Simulation summary

Within SevenNet-0+D3(BJ) (machine-learned potential), bismuth bromide (BiBr3) in C2/m is found to have a G_H of 5.69 GPa, a modulus of elasticity (Hill average) of 14.66 GPa and a Poisson's ratio ν_H in the Hill approximation of 0.288.
Within LAK, a (110) slab of boron phosphide (BP) (approx. thickness 10 Å, As instead of the outermost P) is found to have an electron affinity (EA) of 4.54 eV.
Within PBE+D3(BJ), a sheet of CaBiS2F in P4/nmm (2 layers) is found to have an ionization potential (IP) of 4.94 eV.
Within HSEsol, the (11-20) surface of LuCuNI in P3m1 (7.4 Å film) is found to have an electron affinity (EA) of 2.33 eV.
Measurements on SbSeI (Pnma) find an optical gap of 1.63 eV (optical absorption). Within r2SCAN+D4, antimony selenoiodide (SbSeI) in Pnma is found to have a calculated largest energy gap near the Fermi level of 1.594 eV and a calculated HOMO-LUMO energy gap ΔE_HL of 1.594 eV.
the Ti2CO2(100) surface in I-4m2 (slab thickness = 9.8 Å) was studied in PBEsol, where its electron affinity (EA) equals 4.19 eV.
Hg2ZnS2Se in P3m1 was studied in HSE06, where its calculated energy gap equals 0.44 eV.
Experiment gives SiO2 (quartz, P3121) a mean surface energy of 0.78 J/m² (powder). Within r2SCAN, the (0001) surface of alpha-quartz SiO2 in P3221 (9.1 Å film) (remark: doubtful: it includes the strain energy of another functional's geometry) is found to have a surface energy γ of 2.58 J/m^2.
Hf2Ta3C5 in R-3m was studied in PBE, where its DOS near E_F (about ±0.4 eV) equals 0.266 states/eV per atom.
A (110) film of CdS (about 15 Å thick) was studied in PBE, where its ionization potential (IP) equals 5.98 eV.
the HfSnO4(010) surface in P21/m (slab thickness = 3.4 Å) was studied in MACE-MPA-0 (machine-learned potential), where its surface energy γ equals 0.76 J/m^2.
the Y2HfGeO7(010) surface in Cm (slab thickness = 13.9 Å) was studied in PBEsol, where its calculated energy gap equals 3.67 eV.
Within PBEsol, the (100) surface of IrCo6 in C2/m (4.1 Å film) is found to have a work function of 4.74 eV.
A sheet of GeSb2Se2Te2 in R3m (1 layer) was studied in rev-vdW-DF2, where its calculated energy gap equals 0.45 eV.
Within PBEsol, NaLiTa2O6 in R3 is found to have a static ε_r of 17.1.
Sn2GeSeTe2 in P3m1 was studied in PBE, where its formation energy from the elements equals -0.25 eV/atom.
Within HSE06@PBE, Na3Ag2F5 in Immm is found to have a calculated energy gap of 2.83 eV.
Measurements on NaIn (Fd-3m) find a = 7.312 Å (NaTl type (B32)) and a density of 4.7 g/cm³ (B32). NaIn in Fd-3m was studied in PBE, where its lattice parameter a equals 7.461 Å, its ρ_calc equals 4.407 g/cc, its average nearest-neighbor distance ⟨d_NN⟩ equals 3.231 Å and its minimum atomic pair distance r_min equals 3.231 Å.
A neutral Si vacancy in Li2Si in R-3m (24-atom cell, Si-rich) was studied in r2SCAN+D3(BJ) (remark: doubtful: it includes the strain energy of another functional's geometry), where its E_f equals 1.34 eV.
The (11-20) surface of WMoN2 in P3m1 (7.0 Å film) was studied in PBE (remark: doubtful: it includes the strain energy of another functional's geometry), where its surface energy γ equals 2.43 J/m^2.
Within WC, the (100) surface of GaAl2P3 in Imm2 (5.8 Å film) is found to have an electron affinity (EA) of 5.20 eV.
Within PBEsol, LaHg2 in P6/mmm is found to have a DOS near E_F (about ±0.4 eV) of 0.678 states/eV per atom.
Within PBEsol, a 2D form of MoSeTe (remark: doubtful) is found to have an electron affinity (EA) of 4.14 eV.
A (0001) film of Ba3GaN3 (about 8 Å thick (on the ordered crystal's own axes)) was studied in PBE, where its ionization potential (IP) equals 2.89 eV.
Within PBEsol, a vanadium-for-tin substitution in cubic barium stannate (25% V doping) is found to have a lattice parameter a of 4.076 Å, an average of the 6 shortest interatomic distances from the doping site of 1.969 Å and a volumetric strain based on volume per atom of -3.538 %.
In substituting for Au in Au in Fm-3m (6.25% In) was studied in LDA, where its lattice parameter a equals 4.061 Å, its average of the 12 shortest interatomic distances from the doping site equals 2.875 Å and its volumetric strain based on volume per atom equals 1.163 %.
ordered Ge0.25Si0.75O2 in Cmmm was studied in PBEsol, where its lattice parameter a equals 5.991 Å, its cell parameter along the b axis equals 6.038 Å and its lattice parameter c equals 5.468 Å.
the Hg2PBr(11-20) surface in R3m (slab thickness = 4.3 Å) was studied in LDA, where its electron affinity (EA) equals 3.34 eV.
the ordered In0.5Ga0.5S(100) surface in Pmn21 (slab thickness = 3.8 Å) was studied in rev-vdW-DF2 (remark: doubtful: it includes the strain energy of another functional's geometry), where its surface energy γ equals 0.37 J/m^2.
Within PBEsol, a neutral vacancy on the cadmium sublattice (next to 3 S and 1 Se) in Cd3S2Se in P3m1 (supercell size: 24 atoms) (remark: doubtful: the moment doesn't fit the electron count, so bands are partly filled on this k-mesh) is found to have a M_tot per cell of 0.871 Bohr magnetons and a max. atomic spin moment m_s of 0.096 Bohr magnetons.
Within PBE, Rb2Cs2Se3S3 in Cm is found to have a volume of 36.1 Å^3/atom.
Experimentally, undoped LaVO4 (monoclinic monazite, P21/c) has a band gap of 3.4 eV (powder, 300 K, diffuse reflectance). N substituting for O in tetragonal LaVO4 in I41/amd (12.5% N) was studied in HSE06 (remark: doubtful), where its calculated largest energy gap near the Fermi level equals 2.026 eV.